Calculated properties

1. sodium bismuth sulfide (NaBiS2) (I4_1/amd, #141), ε_[100] = +2.4%, uniaxial: GLLB-SC calculated smallest direct gap 1.556 eV [experiment: NaBiS2 (alloy, Fm-3m): band gap = 1.4 eV (nanostructure, optical absorption)]
2. PbFe2SnO6 (R3, #146): PW91 net magnetization 0.00 Bohr magnetons per atom
3. ordered Sn0.5Ge0.25Si0.25O2 (P-4m2, #115): PET-OMat-S (machine-learned potential) wavenumber of the lowest-lying optical phonon at the Brillouin zone centre (negative if imaginary) -146.5 cm^-1
4. HfSn2SiO8 (C2/m, #12): SevenNet-0+D3(BJ) (machine-learned potential) Voigt–Reuss–Hill shear modulus 98.22 GPa, E_Hill 254.6 GPa, polycrystalline Poisson's ratio ν (Hill average) 0.296, polycrystalline P-wave velocity 6.916 km s⁻¹, S-wave velocity of the polycrystalline material 3.724 km s⁻¹, Debye temperature ΘD from the average sound velocity 553.6 K
5. PbMg4SeTe4 (R3m, #160): HSE06 calculated smallest direct gap 2.198 eV
6. R-Nb2O5 (C2/m): HSE06@PBE calculated smallest direct gap 4.865 eV [experiment: Nb2O5 (orthorhombic, Pbam): band gap = 3.5 eV]
7. B2 IrAl (Pm-3m), at 5 GPa: r2SCAN a-axis length 2.975 Å, calculated density 13.82 g/cm3, mean distance to the closest neighbouring atom 2.577 Å, minimum first-shell coordination distance d_min of Al 2.577 Å, longest Al–X distance (X = first-shell neighbor) 2.577 Å, volumetric strain -1.870 % [experiment: IrAl (Pm-3m) at ambient pressure: a = 2.987 Å; IrAl (Pm-3m) at ambient pressure: density = 13.709 g/cm³ (X-ray)]
8. Ga3P2As (P3m1, #156): GW (G0W0 from LDA) calculated Eg 1.68 eV